Task: estimate the DFT-PBEsol result for monoclinic WO3 (P21/c) (+2% biaxial strain in the (001) plane, other dimensions held).
Answer: calculated energy gap 1.24 eV
In experiments on WO3 (P21/c), the band gap is 2.8 eV (n-type).

Task: estimate the DFT-r2SCAN result for VTaSi<sub>4</sub> (C2/m).
Answer: calculated energy gap 0.00 eV

Q: What does DFT-r2SCAN give for ZrNb<sub>2</sub>N<sub>3</sub> (Immm) (-2% biaxial strain parallel to (001))?
A: The calculated energy gap is 0.00 eV.

Task: estimate the HSE06@PBE result for CaAl<sub>2</sub>ZrO<sub>6</sub> (R32).
Answer: calculated energy gap 5.60 eV

Q: What does optB88-vdW give for TaWAs<sub>2</sub>Cl<sub>2</sub> (P-6m2) (under 2 GPa pressure)?
A: The calculated energy gap is 0.00 eV.

Q: What does LDA (VWN) give for β-indium monoselenide?
A: The calculated energy gap is 0.15 eV.
Experimentally, it has a band gap of 1.34 eV (single crystal, 17 K, optical absorption edge).

Q: What does WC give for PbSnO<sub>3</sub> (lead metastannate) (Pm-3m) (fixed PbTiO<sub>3</sub> cell)?
A: The calculated energy gap is 2.82 eV.
In experiments on unstrained PbSnO3 (Fd-3m), the band gap is 2.8 eV (powder, UV-vis diffuse reflectance).

Task: estimate the DFT (LDA) result for KCuZrS3 (Cmcm).
Answer: calculated energy gap 0.55 eV
Experiment gives KCuZrS3 (Cmcm) a band gap of 1.4 eV (powder, diffuse reflectance).

Q: What does HSE06@PBE give for 6H-silicon carbide (-2% biaxial strain parallel to (0001))?
A: The calculated energy gap is 2.82 eV.
In the lab, unstrained SiC (α (mainly 6H), P63mc) shows a band gap of 2.86 eV (298 K).

Task: estimate the HSE06@PBE result for bütschliite K<sub>2</sub>CaC<sub>2</sub>O<sub>6</sub>.
Answer: calculated energy gap 6.15 eV

Q: What does DFT-PBE give for CdMnTi<sub>2</sub>O<sub>6</sub> (R3) (remark: doubtful)?
A: The calculated energy gap is 1.49 eV.

Task: estimate the DFT-PBEsol result for Sn<sub>3</sub>Ge<sub>3</sub>Si<sub>6</sub>N<sub>16</sub> (P1).
Answer: calculated energy gap 2.57 eV

Q: What does DFT-PBE give for In<sub>2</sub>ScAlN<sub>4</sub> (Cm) (-2% axial strain in the [100] direction)?
A: The calculated energy gap is 1.31 eV.

Task: estimate the HSE06@PBE result for an isolated sheet of BiSb<sub>5</sub>Te<sub>9</sub> (in-plane uniaxial ε = +1%, ⊥ shortest lattice translation).
Answer: calculated energy gap 1.02 eV

Q: What does DFT-r2SCAN give for ZrSi2O6 (C222)?
A: The calculated energy gap is 5.60 eV.

Task: estimate the HSE06@PBE result for Rb2PdC2 (P-3m1).
Answer: calculated energy gap 2.50 eV
In the lab, it shows an optical gap of 2.77 eV (at the absorption edge's inflection point, at an unstated temperature, by diffuse reflectance, on a powder).

Q: What does DFT-PBEsol give for AuSbSSe (Amm2) (under 1 GPa pressure)?
A: The calculated energy gap is 0.00 eV.

Q: What does DFT (LDA) give for ZrMoSeSTe<sub>2</sub> (P3m1) (fixed WMoSeSTe<sub>2</sub> cell)?
A: The calculated energy gap is 0.00 eV.

Task: estimate the optB88-vdW result for TiWB3 (Cmcm).
Answer: calculated energy gap 0.00 eV

Q: What does DFT-r2SCAN give for Ge<sub>2</sub>BiIn<sub>3</sub>Te<sub>8</sub> (Pm)?
A: The calculated energy gap is 0.00 eV.

Task: estimate the DFT-PBE result for ordered Ge<sub>0.7</sub>Si<sub>0.3</sub> (Imm2).
Answer: calculated energy gap 0.51 eV

Q: What does DFT-PBE give for tetragonal lead titanate (P4mm) (remark: doubtful: it relaxed to a cell whose proportions differ from the given one's by over 8%)?
A: The calculated energy gap is 1.92 eV.

Q: What does PW91 give for SrHfCu2Sb4 (P4mm) (at 6 GPa)?
A: The calculated energy gap is 0.00 eV.

Q: What does DFT-PBE give for a sheet of AlInSeTe2?
A: The calculated energy gap is 0.00 eV.

Q: What does DFT (LDA) give for ordered W<sub>0.25</sub>Mo<sub>0.75</sub>Te<sub>2</sub> (Pmm2)?
A: The calculated energy gap is 0.58 eV.

Task: estimate the DFT-PBEsol result for ordered SnSe<sub>0.5</sub>S<sub>0.5</sub> (P4/mmm) (fixed Pb<sub>2</sub>SeS cell).
Answer: calculated energy gap 0.00 eV

Task: estimate the DFT-PBE result for LiMnSeTe (Cm) (+3% uniaxial strain along [100]).
Answer: calculated energy gap 0.00 eV

Task: estimate the HSE06@PBE result for K<sub>2</sub>SiO<sub>3</sub> (potassium metasilicate) (Cmc2<sub>1</sub>).
Answer: calculated energy gap 5.58 eV

Task: estimate the PBE+D3 result for LaAs (lanthanum arsenide) (P6<sub>3</sub>/mmc) (optimized from the NiAs prototype).
Answer: calculated energy gap 0.00 eV

Task: estimate the HSE06@PBE result for PbF2 (Fm-3m) (+1.5% biaxial strain in the (111) plane).
Answer: calculated energy gap 5.69 eV
In experiments on unstrained PbF2 (CaF2 type, Fm-3m), the band gap is 5.0 eV (approximate).

Q: What does DFT (LDA) give for TaNb3N4 (C2) (remark: doubtful: the k-points may have missed a band edge, or a crossing of bands)?
A: The calculated energy gap is 0.33 eV.

Task: estimate the WC result for In<sub>2</sub>GaAlO<sub>6</sub> (R3) (-0.8% biaxial strain parallel to (0001)).
Answer: calculated energy gap 1.82 eV